DFT results

ZnTi4 (I4/mmm, no. 139), +1.2% isotropic strain within the (100) plane by r²SCAN+D3(BJ)-ATM -> volume 16.6 Å³/atom
alpha-cristobalite SiO2 (P41212, no. 92), under uniaxial strain of +1% in the [001] direction by r²SCAN-L -> volume 14.0 Å³/atom [expt.: unstrained SiO2 (P41212): volume = 14.40 Å³/atom (338 K, diffraction)]
PdNiSi2 (Cm) by PBEsol -> volume 12.8 Å³/atom
CuAgZr (P-6m2, no. 187) by MACE-MPA-0 (machine-learned potential) -> volume 17.4 Å³/atom
ZnNi2In (P63/mmc) by r2SCAN -> volume 14.1 Å³/atom
SnZrO4 (Cmmm, no. 65), under 2 GPa pressure by rSCAN -> volume 12.4 Å³/atom
Zn3SeTeS (Cc, no. 9) by r2SCAN -> volume 23.4 Å³/atom
chalcopyrite MgSiAs2 by mBEEF -> volume 23.3 Å³/atom